First-principles data

Within HSE06, SnGeS4 [I-4] (+4.5% biaxial strain in the (100) plane, other dimensions held) is found to have a computed minimum direct energy gap of 3.290 eV. Cs$_{2}$KRbTe$_{2}$ [P$\bar{4}$m2, #115] was studied in r²SCAN, where its computed minimum direct energy gap equals 2.234 eV. Li$_{2}$Sc$_{2}$STe$_{3}$ [C2, #5] was studied in DD-r2SCANH, where its computed minimum direct energy gap equals 3.324 eV. Within r²SCAN, Cs$_{2}$Sr$_{2}$PBi [P4mm, #99] (+3% (100) biaxial strain) is found to have a computed minimum direct energy gap of 1.167 eV. Within mBJ, SbAsO$_{4}$ [I4$_{1}$/a, #88] is found to have a computed minimum direct energy gap of 3.256 eV. S [Cmcm] was studied in optB88-vdW, where its computed minimum direct energy gap equals 0.935 eV. Al$_{2}$S$_{3}$ [Pbcn, #60] was studied in GW (G₀W₀@r2SCAN), where its computed minimum direct energy gap equals 4.114 eV. Measurements on Al2S3 (P61) find a band gap of 4.1 eV. LiHgBiF$_{6}$ [P3, #143] (ε = +1% along [0001], all other strain components zero) was studied in HISS, where its computed minimum direct energy gap equals 6.283 eV. Ca4Bi6O13 [Amm2] (at 5 GPa) was studied in r2SCAN+D3(BJ), where its computed minimum direct energy gap equals 2.249 eV. In the lab, Ca4Bi6O13 (Amm2) at ambient pressure shows a band gap of 2.82 eV (powder, diffuse reflectance). Pb$_{2}$Ti$_{3}$O$_{8}$ [C2/m, #12] (+1% (010) biaxial strain) was studied in SCAN0, where its computed minimum direct energy gap equals 4.159 eV. AgCuAl$_{2}$O$_{4}$ [P$\bar{6}$m2, #187] (-0.5% (0001) biaxial strain) was studied in r2SCAN0, where its computed minimum direct energy gap equals 4.365 eV. Mg2CdZn2S5 [I-4m2] was studied in GGA-PBEsol, where its computed minimum direct energy gap equals 2.042 eV. Within r2SCANh, Al2NP [P3m1] (+1% biaxial strain in the (0001) plane, other dimensions held) is found to have a computed minimum direct energy gap of 0.811 eV. Within WC, CaSn$_{5}$Te$_{6}$ [C2/m, #12] is found to have a computed minimum direct energy gap of 0.373 eV. LiSr$_{2}$NS [P4/mmm, #123] (keeping the LiCa$_{2}$NS lattice) was studied in HSE06 (remark: doubtful), where its computed minimum direct energy gap equals 0.827 eV. Within DSH, NbVO$_{5}$ [Pmn2$_{1}$, #31] is found to have a computed minimum direct energy gap of 4.690 eV. Within evGW0@r2SCAN, Sn3SeS5 [P3m1] (+1.5% biaxial strain in the (0001) plane) is found to have a computed minimum direct energy gap of 2.264 eV. RbLaO$_{2}$ [R$\bar{3}$m, #166] was studied in HSE06, where its computed minimum direct energy gap equals 4.839 eV. ZrGeO$_{4}$ [Cmmm, #65] (P = 2 GPa) was studied in HSE06, where its computed minimum direct energy gap equals 3.168 eV. Cd$_{4}$MgSeTe$_{4}$ [I$\bar{4}$m2, #119] was studied in r2SCAN+rVV10+SOC, where its computed minimum direct energy gap equals 1.137 eV. GaAl$_{2}$As$_{3}$ [C222, #21] was studied in TASK, where its computed minimum direct energy gap equals 2.385 eV. Within HISS, Cd$_{3}$HgS$_{3}$Te [P3m1, #156] is found to have a computed minimum direct energy gap of 0.629 eV and a hole effective mass (harmonic mean over directions) of 0.316 m0. Within MS2, Ga2AlP2Sb [P3m1] (at 1.5 GPa) is found to have a computed minimum direct energy gap of 0.210 eV. Li$_{3}$NbO$_{4}$ [I4/mmm, #139] was studied in r²SCAN, where its computed minimum direct energy gap equals 1.629 eV. Within GW (G₀W₀@r2SCAN), ZrS$_{2}$ [R$\bar{3}$m, #166] (+3% (0001) biaxial strain) is found to have a computed minimum direct energy gap of 2.446 eV. Within CAM-B3LYP, RbSrBiBr6 [P312] is found to have a computed minimum direct energy gap of 7.137 eV, a Voigt–Reuss–Hill shear modulus of 4.15 GPa, a VRH Young's modulus of 10.91 GPa, an elastic stiffness constant C$_{11}$ of 21.38 GPa, an elastic stiffness constant C$_{12}$ of 11.89 GPa and an elastic stiffness constant C$_{13}$ of 6.57 GPa. Within HSE06+D3, InSe [C2/m] is found to have a computed minimum direct energy gap of 2.026 eV. When InSe (hexagonal layered) is measured, the smallest direct gap is 1.4 eV. LiO [P4$_{2}$/mnm, #136] was studied in LDA, where its computed minimum direct energy gap equals 3.567 eV. Experimentally, LiO (P63/mmc) has an optical gap of 3.0 eV (powder, 295 K, UV/Vis diffuse reflectance). Within LDA, 2H-GaSb (remark: doubtful: the gap is so narrow that the bands may be crossed or inverted) is found to have a computed minimum direct energy gap of 0.112 eV. In the lab, GaSb (P63mc) shows a band gap of 0.84 eV (nanostructure, monochromated valence EELS onset). CdBeSSe [P3m1] was studied in HSE06, where its computed minimum direct energy gap equals 1.840 eV. MgCdSe$_{2}$ [R3m, #160] was studied in r²SCAN, where its computed minimum direct energy gap equals 1.853 eV. Ti2SSeTe2 [Pm] (fixed Hf2SSeTe2 cell) was studied in HSE06+D3(BJ) (remark: doubtful: the gap is so narrow that the bands may be crossed or inverted), where its computed minimum direct energy gap equals 0.257 eV.